First-principles data

Calculations on LiTiCl3 (space group Fddd) with r²SCAN+U+rVV10 yield a net magnetic moment μ of 0.00 μB per atom.
With r²SCANh, we obtain for LiHf2ReO8 (space group P2/c) a calculated direct band gap of 2.94 eV, a calculated band gap with SOC of 2.81 eV, a crystallographic density Dx of 8.03 g/cc and a signed distance to the hull of all other phases (positive above) of 196 meV/atom.
With r2SCAN meta-GGA, we obtain for trigonal SrEuBe2Si2 (space group P-3m1) a ΔHf of -0.39 eV atom⁻¹.
Calculations on monoclinic TiTcO4 (space group C2/m) with r²SCAN+U yield a ΔHf of -2.52 eV atom⁻¹.
Calculations on monoclinic LiC2O4(BF4) (space group Cm) with r2SCAN meta-GGA yield a calculated electronic band gap of 8.04 eV.
Calculations on rhombohedral CoO(OH) (space group R3m) with DFT (PBEsol) yield a volume per atom of 7.5 Å³ per atom. When CoO(OH) (P63/mmc) is measured, the volume is 7.77 Å³/atom (diffraction).
Calculations on Sillén-type BaBiO2Br (space group Cmcm) with vdW-DF3-opt2 yield a crystallographic density Dx of 6.66 g/cc and a signed distance to the hull of all other phases (positive above) of -102 meV/atom.
Calculations on tetragonal Mn2ZnGa (space group P4/mmm) with DFT (PBE) yield a crystallographic density Dx of 7.60 g/cc, a signed distance to the hull of all other phases (positive above) of 28 meV/atom, a cohesive energy of 2.93 eV atom⁻¹ and an electronic DOS g(EF) of 0.55 per eV per atom.
Calculations on monoclinic AlWO4 (space group C2/m) with HSE06 hybrid DFT yield a calculated direct band gap of 2.39 eV, a crystallographic density Dx of 7.73 g/cc and a signed distance to the hull of all other phases (positive above) of -15 meV/atom. In the lab, it shows a density of 7.69 g/cm³ (single crystal).
With r2SCAN meta-GGA, we obtain for Na2ZrSnS4 (space group Cmmm) a ΔHf of -1.26 eV atom⁻¹.
Calculations on cubic LiAlSiI4Br4 (space group P2_13) with r2SCAN meta-GGA yield a volume per atom of 37.8 Å³ per atom.
With r2SCAN meta-GGA, we obtain for cubic KRuBr6 (space group F-43m) a max. atomic moment of 1.87 μ_B, a spontaneous magnetization of 0.00 T and a FM stabilisation energy against the most favourable competing order of -22 meV per magnetic atom.
With r²SCAN+U, we obtain for monoclinic Ti2ClF5 (space group Cm) a max. atomic moment of 0.71 μ_B, a spontaneous magnetization of 0.00 T and a FM stabilisation energy against the most favourable competing order of -4 meV per magnetic atom.
Calculations on LaAc3Fe4O12 (space group Pm) with r²SCAN linear response, Monte Carlo yield a T_N (linear response) of 696 K.
With r2SCAN meta-GGA, we obtain for Mg2Zr6Pt (space group P-62m) a ΔHf of -0.20 eV atom⁻¹.
With DFT (PBE), we obtain for V2CAs MAX phase a volume per atom of 11.9 Å³ per atom.